DFT results

LDA run on Ag (metallic silver) finished: volume per atom = 16.1 Å^3/atom [measured: volume = 17.05 Å³/atom (293 K, diffraction)]
PET-OMat-S (machine-learned potential) run on ordered Mg₀.₅Cd₀.₅S₀.₅Se₀.₅ in P3m1 finished: volume per atom = 26.5 Å^3/atom
PBEsol run on wurtzite-derived magnesium germanium nitride finished: volume per atom = 11.8 Å^3/atom
PBE run on BaSrTiSnO₆ in Pmmm finished: volume per atom = 13.4 Å^3/atom
rVV10 run on orthorhombic diantimony triselenide in Pnma finished: volume per atom = 28.9 Å^3/atom [measured: volume = 27.09 Å³/atom (diffraction)]
PBE+D3(BJ) run on BiSb3Se2Te4 in Cm finished: volume per atom = 30.4 Å^3/atom
PBEsol run on Fe₂O₃ (diiron trioxide) in R3̄c finished: volume per atom = 8.4 Å^3/atom [measured: Fe2O3 (C2/c): volume = 10.07 Å³/atom (293 K, diffraction)]
MACE-MPA-0 (machine-learned potential) run on Ti₃Ta₂Ru₅ in P2/m finished: volume per atom = 15.0 Å^3/atom
GFN1-xTB (tight binding) run on Al₂GaAs₃ in Imm2 finished: volume per atom = 22.4 Å^3/atom
PBEsol run on ordered In₀.₅Al₀.₅As₀.₅Sb₀.₅ in P3m1 finished: volume per atom = 28.5 Å^3/atom
SevenNet-0 (machine-learned potential) run on YScIn₂O₆ in R3 finished: volume per atom = 13.4 Å^3/atom
PET-OMAD-S+D3(BJ) (machine-learned potential) run on AlAs (aluminium arsenide) finished: volume per atom = 22.2 Å^3/atom [measured: volume = 22.67 Å³/atom (diffraction)]
LDA run on GeBiSbTe₄ in R3m finished: volume per atom = 30.4 Å^3/atom
r2SCAN run on BaS (barium monosulfide) in P6₃/mmc finished: volume per atom = 33.2 Å^3/atom [measured: BaS (Fm-3m): volume = 32.58 Å³/atom (diffraction)]
PET-MAD-S 1.6 (machine-learned potential) run on NaC in Immm finished: volume per atom = 17.9 Å^3/atom [measured: volume = 18.05 Å³/atom (diffraction)]
PBEsol run on BaSrTi2O6 in P4/mmm finished: volume per atom = 12.1 Å^3/atom
PET-OMat-S (machine-learned potential) run on NaCl-type caesium iodide finished: volume per atom = 60.7 Å^3/atom [measured: CsI (Pm-3m): volume = 47.62 Å³/atom (diffraction)]
PBEsol run on GaP (gallium monophosphide) finished: volume per atom = 20.6 Å^3/atom [measured: volume = 20.24 Å³/atom (diffraction)]
SevenNet-0 (machine-learned potential) run on ordered W₀.₅Mo₀.₅ in Cmmm finished: volume per atom = 16.1 Å^3/atom
r2SCAN run on ordered Ta₀.₅Nb₀.₅N in Cmc2₁ finished: volume per atom = 10.8 Å^3/atom
PBE run on V2HfTa2C5 in Imm2 finished: volume per atom = 10.7 Å^3/atom
r2SCAN run on MgCdHgTe3 in Imm2 finished: volume per atom = 34.8 Å^3/atom
PET-OMAD-S (machine-learned potential) run on ordered Al₀.₅Ga₀.₅Sb in P3m1 finished: volume per atom = 28.8 Å^3/atom
non-SCC DFTB (tight binding) run on alpha-cristobalite silicon(IV) oxide finished: volume per atom = 13.5 Å^3/atom [measured: volume = 14.40 Å³/atom (338 K, diffraction)]
r2SCAN run on Fe2CoNiAl4 in P4/mmm finished: volume per atom = 11.4 Å^3/atom
EAM (force field) run on Co₂PdPt₃Ni₂ in Amm2 finished: volume per atom = 12.8 Å^3/atom
LDA run on ordered Al₀.₂₅In₀.₅Ga₀.₂₅As in P4̄2m finished: volume per atom = 24.8 Å^3/atom
PET-OMat-S (machine-learned potential) run on Pt₁₂GaGeSn₂ in I4/mmm finished: volume per atom = 16.1 Å^3/atom
SevenNet-l3i5 (machine-learned potential) run on CoZnTe₂ in P3̄m1 finished: volume per atom = 20.1 Å^3/atom
PET-OMat-S (machine-learned potential) run on hcp palladium in P6₃/mmc finished: volume per atom = 15.4 Å^3/atom [measured: Pd (Fm-3m): volume = 14.71 Å³/atom (diffraction)]
PET-MAD-S 1.6 (machine-learned potential) run on TiPdAlAs in Pmn2₁ finished: volume per atom = 17.0 Å^3/atom
PBEsol run on L10 iron platinum in P4/mmm finished: volume per atom = 13.4 Å^3/atom [measured: volume = 13.70 Å³/atom (diffraction)]